Calculated properties

PBEsol gives hexagonal tin carbide SnC (space group #186) (-0.8% uniaxial strain along [11-20]) a computed minimum direct energy gap of 0.867 eV.

HSE06 gives monoclinic Cd2HgSSe2 (space group #8) a computed minimum direct energy gap of 1.027 eV, a directional harmonic mean hole mass ⟨1/mh*⟩⁻¹ of 0.229 mₑ, a VRH shear modulus G of 17.12 GPa, a Young's modulus E in the Hill approximation of 46.39 GPa, a Poisson's ratio (Voigt–Reuss–Hill average) of 0.355 and a speed of sound (longitudinal, polycrystalline) of 3.530 km/s.

r2SCANh predicts that trigonal Cd3HgSe2Te2 (space group #156) has a computed minimum direct energy gap of 0.629 eV.

DD-r2SCANH+SOC gives orthorhombic NaNCO (space group #63) a computed minimum direct energy gap of 8.885 eV.

HSE06+D3 predicts that monoclinic C3ClN (space group #11) (at 3 GPa) has a computed minimum direct energy gap of 4.721 eV.

Hartree-Fock gives Au2ZnSiSe4 (space group Pmn21) a computed minimum direct energy gap of 7.832 eV.

DD-RSH-CAM predicts that Si2CN4 (space group Aea2) (+1% uniaxial strain along [010], other dimensions held) has a computed minimum direct energy gap of 7.489 eV.

r2SCAN predicts that rhombohedral Al3Ga2BN6 (space group #146) has a computed minimum direct energy gap of 3.874 eV.

HSE06 gives CsMg4Bi3 (space group P4/mmm) a computed minimum direct energy gap of 1.284 eV.

r2SCAN gives orthorhombic sodium zinc bromide Na2ZnBr4 (space group #65) a computed minimum direct energy gap of 3.853 eV.

r2SCAN predicts that FrAg3S2 (space group P-3m1) has a computed minimum direct energy gap of 2.585 eV.

GW (G0W0@r2SCAN) predicts that triclinic C13H12N2O2 (space group #2) has a computed minimum direct energy gap of 5.279 eV.

B3PW91 predicts that trigonal Hg2Zn2SSe3 (space group #156) (+2.4% biaxial strain in the (0001) plane, other dimensions held) has a computed minimum direct energy gap of 1.025 eV.

HSE06 gives monoclinic hafnium tin platinum sulfide HfSnPt2S8 (space group #12) a computed minimum direct energy gap of 1.774 eV.

HSE06 predicts that monoclinic In2PAs (space group #6) (+0.5% biaxial strain in the (100) plane) has a computed minimum direct energy gap of 0.843 eV.

HSE06 predicts that Mo2W2S5Te3 (space group P3m1) has a computed minimum direct energy gap of 0.879 eV.

HSE06+D3(BJ) gives monoclinic AsSe (space group #14) (at 6 GPa) a computed minimum direct energy gap of 1.477 eV.

HSEsol predicts that a sheet of Mo2S3Te has a computed minimum direct energy gap of 2.083 eV.

PBEsol predicts that tetragonal lithium cadmium gallium sulfide LiCd2GaS4 (space group #82) has a computed minimum direct energy gap of 1.871 eV.

GW (G0W0@PBE) gives hexagonal LiO (space group P63/mmc) a computed minimum direct energy gap of 5.323 eV. Experimentally, it has an optical gap of 3.0 eV (powder, 295 K, UV/Vis diffuse reflectance).

rMS-RPBEl predicts that orthorhombic Ti2I5Br (space group #38) (+3% biaxial strain in the (001) plane) has a computed minimum direct energy gap of 0.556 eV.

PBEsol+U gives ZnO (space group F-43m) a computed minimum direct energy gap of 0.968 eV. As measured, it has a band gap of 3.27 eV (zinc blende).

HSE06 predicts that rhombohedral barium bismuth hafnium oxide BaBi2HfO6 (space group #146) (+1.5% shear strain between [0001] and [1-100]) has a computed minimum direct energy gap of 4.181 eV, a ΔE vs. the undeformed cell of 0.135 meV/atom and a shearing stress of 0.107 GPa.

HSE06 predicts that monoclinic In3AsS3 (space group #8) (-2.25% biaxial strain in the (010) plane, other dimensions held) has a computed minimum direct energy gap of 1.490 eV, a ΔE vs. the undeformed cell of 6.902 meV/atom and a direction-averaged in-plane stress σip (positive for tension) of -1.753 GPa.

PBEsol gives BaLa2O4 (space group Fd-3m) a computed minimum direct energy gap of 3.470 eV.

r2SCAN+D3(BJ) gives tetragonal SNF (space group #114) (at 1 GPa) a computed minimum direct energy gap of 3.877 eV.

HSE06 predicts that triclinic In2Ga2Te5Se (space group #1) has a computed minimum direct energy gap of 1.366 eV and a directional harmonic mean hole mass ⟨1/mh*⟩⁻¹ of 0.282 mₑ.

r2SCAN predicts that orthorhombic potassium silver oxide KAgO2 (space group #47) (-3% biaxial strain in the (001) plane, other dimensions held) has a computed minimum direct energy gap of 1.553 eV.

HSE12s gives trigonal InSbSSe2 (space group #156) a computed minimum direct energy gap of 0.886 eV.

r2SCAN predicts that AgAuZnSiSe4 (space group I-4) has a computed minimum direct energy gap of 0.442 eV.

MN12-SX predicts that orthorhombic Cd2Li2RbCsTe4 (space group #21) has a computed minimum direct energy gap of 2.337 eV and a directional harmonic mean hole mass ⟨1/mh*⟩⁻¹ of 0.511 mₑ.

HSEsol gives monoclinic zinc mercury sulfide ZnHgS2 (space group #11) (on the lattice of CdHgS2) a computed minimum direct energy gap of 1.755 eV and a directional harmonic mean hole mass ⟨1/mh*⟩⁻¹ of 0.410 mₑ.